We ran r²SCAN+rVV10 on a substitutional P impurity at the O site (P_O) (4-fold site) in Ba4O9Ta2 (#176) (sublattice concentration 1/18) (remark: doubtful: differences from other cells or methods may come from unequal k-meshes, smearings or other settings) and found that its largest single-site spin moment (m_max) is 0.502 μB.
We ran r2SCAN on the (100) O4TmV surface (#141) (thickness t = 3.5 Å) and found that its largest single-site spin moment (m_max) is 1.865 μB.
When MgNi4O8 (#166) is calculated with PBEsol+U (remark: not the ground state), the largest single-site spin moment (m_max) is 1.709 μB.
We ran LDA on CoO8Cl2 (R-3) and found that its largest single-site spin moment (m_max) is 2.545 μB.
We ran r²SCAN+D3(BJ) on CdIn11Al12N24 (Amm2) (remark: doubtful: the moment doesn't fit the electron count, so bands are partly filled on this k-mesh) and found that its largest single-site spin moment (m_max) is 0.194 μB.
When NiO10Se2V2 (#2) is calculated with r2SCAN, the largest single-site spin moment (m_max) is 1.616 μB.
We ran PBEsol on CCr2Ga (#166) (remark: doubtful: differences from other cells or methods may come from unequal k-meshes, smearings or other settings) and found that its largest single-site spin moment (m_max) is 0.650 μB.
When Rb2NaHoF6 (I4/m) is calculated with PBEsol, the largest single-site spin moment (m_max) is 3.858 μB.
When FeO6Ta2 (#12) is calculated with MS0, the largest single-site spin moment (m_max) is 3.662 μB. As measured, FeO6Ta2 (P42/mnm) has an ordered moment of 4.08 μB (for Fe).
When rhombohedral BiFeO3 (R3c) is calculated with WC, the largest single-site spin moment (m_max) is 3.596 μB. Experiment gives BiFeO3 (R3c) an ordered moment of 3.9 μB (for Fe, give or take 0.2, including the spin that spreads onto neighbouring oxygen, at 5 K, by inelastic neutron scattering, on a single crystal).
When the (11-20) F2TlV surface (#166) (thickness t = 8.2 Å) is calculated with HSEsol, the largest single-site spin moment (m_max) is 2.433 μB.
We ran HSE06 on a substitutional C impurity at the O site (C_O) (site 3 of 3) in O11SrTa4 (#182) (sublattice concentration 1/22) (remark: doubtful) and found that its largest single-site spin moment (m_max) is 1.122 μB.
When a freestanding sheet of Br6GeMn2 (#12) (1 ML) is calculated with LDA+U, the largest single-site spin moment (m_max) is 4.594 μB.
We ran r2SCAN on a substitutional Ga impurity at the Sn site (Ga_Sn) in Nb2O7Sn2 (#12) (25% Ga substitution) (remark: doubtful: differences from other cells or methods may come from unequal k-meshes, smearings or other settings) and found that its largest single-site spin moment (m_max) is 0.207 μB.
We ran MS-B86bl on the (101) surface of FeIn2Se4 (I-42m) (15.4 Å film) and found that its largest single-site spin moment (m_max) is 3.391 μB.
When CdCl2-type Cl2Co is calculated with r2SCAN, the largest single-site spin moment (m_max) is 2.559 μB. In the lab, it shows an ordered moment of 3 μB (rhombohedral, for Co, neutron diffraction).
When the (100) surface of EuI2 (Pnma) (12.1 Å film) is calculated with HSE06, the largest single-site spin moment (m_max) is 6.985 μB.
When the (11-20) Co4Ni2Pt surface (#160) (thickness t = 6.4 Å) is calculated with r2SCAN, the largest single-site spin moment (m_max) is 2.152 μB.
When a neutral vacancy on the F sublattice (V_F) (site 2 of 3) in F5Li2MoO (#8) (supercell size: 27 atoms) is calculated with CAM-B3LYP (remark: doubtful: differences from other cells or methods may come from unequal k-meshes, smearings or other settings), the largest single-site spin moment (m_max) is 0.961 μB.
We ran PBEsol+SOC on Ir5MnV4 (#123) (remark: doubtful) and found that its largest single-site spin moment (m_max) is 1.057 μB.
When CaCuF5 (C2/c) is calculated with r2SCAN (remark: not the ground state), the largest single-site spin moment (m_max) is 1.265 μB.
When Ba3CrO5 (#140) is calculated with EV93, the largest single-site spin moment (m_max) is 1.735 μB.
When KEuPdO3 (C2/m) is calculated with N12, the largest single-site spin moment (m_max) is 6.193 μB.
When Cl6CrNa3 (#163) is calculated with LDA, the largest single-site spin moment (m_max) is 3.136 μB.
We ran HSE12s on the (100) GdKTe4 surface (#125) (thickness t = 13.5 Å) and found that its largest single-site spin moment (m_max) is 7.117 μB.
When a (11-20) film of Rb2K2BeAs2 (about 8 Å thick (on the ordered crystal's own axes), with Fe for the outermost Be) is calculated with HISS, the largest single-site spin moment (m_max) is 3.468 μB.
We ran r2SCAN on a neutral vacancy on the S sublattice (V_S) in FeNaO8S2 (#12) (supercell size: 36 atoms) (remark: not the ground state) and found that its largest single-site spin moment (m_max) is 4.063 μB.
When the (001) NiO6Ta2 surface (#136) (thickness t = 18.0 Å) is calculated with r2SCAN, the largest single-site spin moment (m_max) is 1.698 μB.
When CuO3S (#12) is calculated with r²SCAN+D3(BJ), the largest single-site spin moment (m_max) is 0.613 μB.
When InMoO4 (#14) is calculated with HSEsol (remark: doubtful: differences from other cells or methods may come from unequal k-meshes, smearings or other settings), the largest single-site spin moment (m_max) is 0.622 μB.
We ran PBEsol on the (110) NiO4Te surface (#74) (thickness t = 4.3 Å) (remark: not the ground state) and found that its largest single-site spin moment (m_max) is 1.447 μB.
We ran HSE06 on the (001) O4TaTi surface (#13) (thickness t = 7.5 Å) and found that its largest single-site spin moment (m_max) is 0.761 μB.